{"compound": "HfZrN2", "space_group": "R-3m", "method": "DFT (PBEsol)", "shear elastic modulus [GPa]": 164, "elastic modulus (E) [GPa]": 411}
{"compound": "Al4V2O9", "space_group": "P-3c1", "method": "r2SCAN+U", "average volume per atom [A^3/atom]": 9.1}
{"compound": "ZrTa2B4", "space_group": "Immm", "method": "DFT (r2SCAN)", "magnetic moment per atom [μB/atom]": 0.00}
{"compound": "In2AlAs3", "space_group": "I-4m2", "method": "DFT (r2SCAN)", "magnetic moment per atom [μB/atom]": 0.00}
{"compound": "A15 Ti3Hg", "space_group": "Pm-3n", "method": "DFT (r2SCAN)", "⟨σ_abs⟩/V over the 400–700 nm band for a small sphere in H₂O [μm² per μm³]": 18.1}
{"compound": "ZnCl2", "space_group": "I-42d", "method": "DFT (r2SCAN)", "average volume per atom [A^3/atom]": 25.8, "experiment": "ZnCl2 (P21/c): volume = 25.10 Å³/atom (diffraction)"}
{"compound": "defect chalcopyrite HgGa2S4", "method": "a model fitted to full electron-phonon transport (PBEsol, on bands fitted to HSE06's, with spin-orbit coupling)", "n-type PF_max (averaged over directions, model fitted to full electron-phonon matrix elements) [μW/(cm K²)]": 3.8}
{"compound": "Sr3Sb2Te2S4", "space_group": "R-3m", "method": "r2SCAN+rVV10", "shear elastic modulus [GPa]": 24, "elastic modulus (E) [GPa]": 60}
{"compound": "Mg2Pt4Al3", "space_group": "Cmce", "system": "nonmagnetic calculation", "method": "DFT (r2SCAN)", "ΔEf [eV/atom]": -0.95}
{"compound": "Al5As3Se3", "space_group": "Pmm2", "method": "r2SCANh", "theoretical lowest direct bandgap [eV]": 2.18, "theoretical band gap with SOC [eV]": 2.17, "crystallographic density Dx [g/cm3]": 3.75, "decomposition energy ΔEd (compound minus competing phases) [meV per atom]": 7}
{"compound": "Li3RhH4", "space_group": "Cmcm", "method": "DFT (r2SCAN)", "ΔEf [eV/atom]": -0.47}
{"compound": "CuHgSI", "space_group": "Pna21", "method": "Boltzmann equation in r2SCAN", "ratio of coherence conductivity κc to total lattice thermal conductivity κL at 300 K (BTE with the r2SCAN functional) [%]": 32.00, "ratio of maximum to minimum directional lattice thermal conductivity at 300 K from the Boltzmann transport equation with the r2SCAN functional": 1.42, "r2SCAN BTE phonon thermal conductivity κph in the direction of poorest heat conduction at 300 K [W/mK]": 0.30, "mean relative phonon linewidth at 300 K (BTE, r2SCAN) [%]": 6.90, "r2SCAN direction-averaged lattice thermal conductivity κL at 300 K [W/mK]": 0.38}
{"compound": "double perovskite Ba2InNbO6", "method": "DFT (r2SCAN)", "κL along a at 300 K (BTE, r2SCAN) [W/mK]": 5.61, "b-axis κl at T = 300 K obtained by solving the BTE with the r²SCAN functional [W/mK]": 5.61, "κL along c at 300 K (r2SCAN-BTE) [W/mK]": 5.61, "phonon mean free path at 50% cumulative lattice thermal conductivity at 300 K (BTE, r2SCAN) [nm]": 9.0, "lattice contribution to the thermal conductivity at 300 K (directional average, single isotope per element, r2SCAN + BTE) [W/mK]": 5.62, "relative weight of four-phonon processes in the scattering of heat-conducting phonons at 300 K (r2SCAN Boltzmann transport) [%]": 13.9}
{"compound": "BaFeF4", "space_group": "Cmc2_1", "method": "hybrid DFT (HSE06)", "magnetic moment per atom [μB/atom]": 0.00}
{"compound": "Sr3Cr2S6", "space_group": "R-3c", "method": "DFT (r2SCAN)", "average volume per atom [A^3/atom]": 21.5}
{"compound": "CaLaCrMoO6", "space_group": "Pc", "method": "r2SCAN+U", "shear elastic modulus [GPa]": 85, "elastic modulus (E) [GPa]": 220}